Simulation summary

Formula	Space group	Case	Method	Calculated energy band gap [eV]	lab value
ZnCuAg4 intermetallic	C2/m	-	PBEsol	0.00	-
CaCo2SiSn	I4mm	-	r²SCAN	0.00	-
fergusonite yttrium tantalate	C2/c	+1% [100] uniaxial strain	r²SCAN	4.68	unstrained YTaO4 (C2/c): optical gap 5.0 eV (single crystal, absorption edge from Tauc plots of polarized transmittance)
B2AsSb	R3m	-	SG4	0.51	-